Calculations on BiSeCl (P63mc) with r2SCAN+D3(BJ) (remark: without LO-TO splitting) yield an ω_max(Γ) of 215 cm^-1.
With SevenNet-l3i5 (machine-learned potential), we obtain for KNaMg2Ge4O10F2 (C2/m) (remark: without LO-TO splitting) an ω_max(Γ) of 846 cm^-1.
With rVV10, we obtain for W2Ti2S7Se (P3m1) (-1.5% biaxial strain in the (0001) plane) (remark: without LO-TO splitting) an ω_max(Γ) of 405 cm^-1.
With DFT (PBEsol), we obtain for ordered Mg0.5Cd0.5S0.5Se0.5 (Pmc21, orthorhombic) (remark: without LO-TO splitting) an ω_max(Γ) of 340 cm^-1.
With PET-OMAD-S (machine-learned potential), we obtain for NbTa2C2 (R-3m, rhombohedral) (remark: without LO-TO splitting) an ω_max(Γ) of 630 cm^-1.
Calculations on MgCd2SeSTe (Cm, monoclinic) with PET-OMat-S+D3(BJ) (machine-learned potential) (remark: without LO-TO splitting) yield an ω_max(Γ) of 341 cm^-1.
Calculations on Cu2CaCl4 (P-42m) with r2SCAN+D3(BJ) (remark: without LO-TO splitting) yield an ω_max(Γ) of 287 cm^-1.
With r2SCAN meta-GGA, we obtain for MgLi2SnTe4 (I-4, tetragonal) (under an applied pressure of 2 GPa) (remark: without LO-TO splitting) an ω_max(Γ) of 362 cm^-1.
With DFT (PBEsol), we obtain for CrCuTe4 (P2/m, monoclinic) (-3% biaxial strain parallel to (100)) (remark: without LO-TO splitting) an ω_max(Γ) of 259 cm^-1.
Calculations on ordered In0.5Ga0.5N (R3m, rhombohedral) with PET-MAD-S 1.6 (machine-learned potential) (remark: without LO-TO splitting) yield an ω_max(Γ) of 702 cm^-1.
Calculations on Ba2Au4ZnGaIn2 (C222, orthorhombic) (+1% biaxial strain parallel to (001)) with MACE-MPA-0 (machine-learned potential) (remark: without LO-TO splitting) yield an ω_max(Γ) of 133 cm^-1.
With PET-MAD-S 1.6 (machine-learned potential), we obtain for HgAlTlSnBr4 (Cm) (remark: without LO-TO splitting) an ω_max(Γ) of 187 cm^-1.
Calculations on ordered Mg0.75Hg0.25Te (P-43m, cubic) with r2SCAN meta-GGA (remark: without LO-TO splitting) yield an ω_max(Γ) of 266 cm^-1.
With r2SCAN meta-GGA, we obtain for EuC2 (I4/mmm, tetragonal) (+1% biaxial strain parallel to (001)) (remark: without LO-TO splitting) an ω_max(Γ) of 1806 cm^-1. Experiment gives unstrained EuC2 (C2/c) a highest zone-centre phonon of 1837 cm⁻¹ (powder, Raman).
Calculations on chalcopyrite AgGaS2 (-1.5% biaxial strain parallel to (001)) with r2SCAN meta-GGA (remark: without LO-TO splitting) yield an ω_max(Γ) of 361 cm^-1. In the lab, unstrained AgGaS2 (I-42d) shows a highest zone-centre phonon of 368 cm⁻¹ (a transverse E mode).
With DFT (PBEsol), we obtain for Mg2Sc2Au4B (I4/mmm, tetragonal) (remark: without LO-TO splitting) an ω_max(Γ) of 505 cm^-1.
Calculations on Ti3Ta2NbV3Ru3 (Cmm2, orthorhombic) with PET-OMat-S (machine-learned potential) (remark: without LO-TO splitting) yield an ω_max(Γ) of 301 cm^-1.
Calculations on ordered LaAl0.5In0.5O3 (R-3, rhombohedral) with CAM-B3LYP (remark: without LO-TO splitting) yield an ω_max(Γ) of 717 cm^-1.
Calculations on Mg3BN3 (P4/mmm) (+1.5% biaxial strain in the (001) plane) with r2SCAN meta-GGA (remark: without LO-TO splitting) yield an ω_max(Γ) of 1767 cm^-1.
Calculations on KScSSe (P3m1, trigonal) with r2SCAN meta-GGA (remark: without LO-TO splitting) yield an ω_max(Γ) of 319 cm^-1.
With PET-OMat-S (machine-learned potential), we obtain for ZrAuAl (F-43m, cubic) (remark: without LO-TO splitting) an ω_max(Γ) of 246 cm^-1.
With PET-OMat-S+D3(BJ) (machine-learned potential), we obtain for ordered In0.125Ga0.875Sb (R3m, rhombohedral) (remark: without LO-TO splitting) an ω_max(Γ) of 223 cm^-1.
With DFT (PBEsol), we obtain for KInO2 (P63/mmc, hexagonal) (+2% biaxial strain in (11-20), no Poisson relaxation) (remark: without LO-TO splitting) an ω_max(Γ) of 476 cm^-1.
With DFT (PBEsol), we obtain for CuGe2Te3 (Imm2, orthorhombic) (remark: without LO-TO splitting) an ω_max(Γ) of 146 cm^-1.